{"compound": "Zr2Ir2SnAl", "space_group": "No. 187", "method": "HSE03", "N(E) within ~0.2 eV of EF [states/eV per atom]": 0.473}
{"compound": "CuMn2Se4", "space_group": "No. 227", "system": "spins parallel", "method": "LDA", "largest single-site spin moment (m_max) [Bohr magnetons]": 2.387}
{"compound": "Co3AuN", "space_group": "P-4m2", "method": "r²SCAN", "remark": "not the ground state; doubtful: it includes the strain energy of another functional's geometry", "heat of formation [eV per atom]": 0.17}
{"compound": "NbV5C4", "space_group": "No. 83", "method": "r²SCAN", "average volume per atom [Å³/atom]": 9.8}
{"compound": "diplatinum silicide (Pt2Si)", "space_group": "No. 225", "measured": "Pt2Si (I4/mmm): formation enthalpy = -213.4 kJ/mol", "method": "PET-OMat-S (machine-learned potential)", "heat of formation [eV per atom]": -0.71}
{"compound": "GaCoF6", "space_group": "No. 148", "method": "LDA+U", "net spin moment [Bohr magnetons per atom]": 0.50}
{"compound": "Ga3PNSb", "space_group": "No. 156", "method": "HSEsol", "calculated band gap [eV]": 0.00}
{"compound": "YSc2Al2N5", "space_group": "No. 12", "system": "-0.5% biaxial strain in the (001) plane", "method": "HSE06", "calculated band gap [eV]": 1.84}
{"compound": "Hf4AlC2As", "space_group": "No. 187", "method": "PBEsol", "heat of formation [eV per atom]": -0.89}
{"compound": "C10H8Br2Cl2N2Pd", "space_group": "No. 2", "system": "at 2 GPa", "method": "LDA", "remark": "doubtful", "directional harmonic mean hole mass ⟨1/mh*⟩⁻¹ [m₀]": 3.151}
{"compound": "LaSc3As4Se4", "space_group": "No. 6", "system": "on the lattice of LaSc3As4Te4", "method": "HSE06", "calculated band gap [eV]": 0.58}
{"compound": "MoCo5", "space_group": "No. 65", "system": "+3% biaxial strain in the (100) plane", "method": "PBEsol+DMFT", "calculated band gap [eV]": 0.00}
{"compound": "W2Ru4IrPt", "space_group": "No. 1", "method": "r²SCAN", "heat of formation [eV per atom]": -0.25}
{"compound": "CrRu3", "space_group": "No. 25", "method": "MS-PBEl", "average volume per atom [Å³/atom]": 13.0}
{"compound": "ordered Rb0.8Cs0.2H", "space_group": "No. 166", "method": "PBEsol+D3", "remark": "doubtful: it includes the strain energy of another functional's geometry", "heat of formation [eV per atom]": -0.34}
{"compound": "barium aluminate (BaAl2O4)", "space_group": "No. 182", "measured": "volume = 14.88 Å³/atom (diffraction)", "method": "HSE06", "average volume per atom [Å³/atom]": 14.9}
{"compound": "KLaAs", "space_group": "No. 44", "system": "at 6 GPa", "method": "WC", "N(E) within ~0.2 eV of EF [states/eV per atom]": 0.578}
{"compound": "Ti2Ni4CdGa", "space_group": "No. 123", "method": "MS1", "N(E) within ~0.2 eV of EF [states/eV per atom]": 0.929}
{"compound": "BaSrCu3O5", "space_group": "No. 12", "system": "C2/m order with 100% unlike pairs", "method": "PBEsol", "N(E) within ~0.4 eV of EF [states/eV per atom]": 0.279, "ΔE vs. Amm2 order [meV/atom]": 1.013}
{"compound": "Ba3Mn2S6", "space_group": "No. 139", "system": "spins ferromagnetic", "method": "PBEsol", "calculated band gap [eV]": 0.00}
{"compound": "Ba4CuAuBi2", "space_group": "No. 123", "method": "HSE06", "calculated lowest direct band-gap energy E_dir [eV]": 0.951, "directional harmonic mean hole mass ⟨1/mh*⟩⁻¹ [m₀]": 0.150}
{"compound": "Ti3Mo2C2N3", "space_group": "No. 160", "system": "at 5 GPa", "method": "HSE06", "N(E) within ~0.2 eV of EF [states/eV per atom]": 0.307}
{"compound": "413 MAX phase Ti4AlN3", "system": "+1% biaxial strain in the (10-10) plane", "measured": "unstrained Ti4AlN3 (P63/mmc): volume = 11.33 Å³/atom (diffraction)", "method": "LDA+U", "average volume per atom [Å³/atom]": 11.2}
{"compound": "Ni3In", "space_group": "No. 194", "system": "at 16 GPa", "method": "r²SCAN", "relative volume change [%]": -7.508}
{"compound": "CoSn2", "space_group": "I4/mcm", "system": "+3% uniaxial strain along [100]", "measured": "unstrained CoSn2 (I4/mcm): a = 6.364, c = 5.452 Å (single crystal, 300 K, synchrotron single-crystal X-ray diffraction)", "method": "r²SCAN", "c lattice constant [Å]": 5.395, "mass per unit volume [g cm⁻³]": 8.928, "average nearest-neighbor distance ⟨dNN⟩ [Å]": 2.706, "shortest Sn–X distance (X in the first shell) [Å]": 2.711, "d_max from Sn to its first coordination shell [Å]": 3.456, "avg. transverse strain εT [%]": -0.586}
{"compound": "Ag4TiGeSe2Te4", "space_group": "No. 8", "method": "HSE06", "calculated band gap [eV]": 0.64}
{"compound": "Ta2NbGe3C6", "space_group": "No. 156", "method": "HSE06", "heat of formation [eV per atom]": 0.29}
{"compound": "Hf5SnSi2", "space_group": "No. 140", "method": "PBEsol", "N(E) within ~0.4 eV of EF [states/eV per atom]": 0.863}
{"compound": "ordered Mg0.5Cd0.5Se", "space_group": "No. 115", "system": "on the lattice of MgCdS2", "method": "GLLB-SC", "directional harmonic mean hole mass ⟨1/mh*⟩⁻¹ [m₀]": 0.475}
{"compound": "FeGa6Ge2", "space_group": "No. 189", "method": "PBEsol", "remark": "without LO-TO splitting", "highest Γ-point phonon frequency [cm-1]": 253}
{"compound": "SrZnSi", "space_group": "No. 62", "method": "LDA", "N(E) within ~0.4 eV of EF [states/eV per atom]": 0.230}
{"compound": "YZnGa", "space_group": "Imm2", "method": "HSE06", "remark": "doubtful: it includes the strain energy of another functional's geometry", "heat of formation [eV per atom]": -0.63}